Compound; Space group; System; Method; Theoretical smallest direct gap [eV]; lab value
ordered GeSe0.25Te0.75; Cm, monoclinic; (001)-plane biaxial strain: -3.6%, cell clamped out of plane; HSE12; 0.852; -
inverse perovskite Sr3GeO; Pnma, orthorhombic; +0.75% (001) biaxial strain; sX-LDA; 0.452; -
ordered InTe0.5Se0.5; P-6m2, hexagonal; -; PBE0; 1.334; -
corundum-type In2S3; -; ε_[11-20] = +1%, uniaxial; GLLB-SC; 1.751; unstrained In2S3 (β, tetragonal, spinel type, I41/amd): smallest direct gap = 2.03 eV
MgHfTiO5; Cmc21, orthorhombic; -; DD-RSH-CAM; 6.652; -
clinocervantite (SbO2); -; -; M06-HF; 10.07; SbO2 (Pna21): band gap = 3.26 eV (powder, UV-vis absorption at room temperature)
2H delafossite YCuO2; -; -2.4% (10-10) biaxial strain; GW (G0W0 from HSE06); 4.217; -
Hf3S5Te; P31m, trigonal; -; LDA; 1.124; -
MgLa2SiO6; R-3, rhombohedral; -1.2% (0001) biaxial strain; r2SCAN; 4.524; -
ordered Si0.5Sn0.5; P3m1, trigonal; -; B3LYP; 1.437; -
KBaAgHfS4; P-42c; -; optB88-vdW; 1.651; -
Cd2HgZn2Se5; R3m, rhombohedral; -; r2SCAN; 0.588; -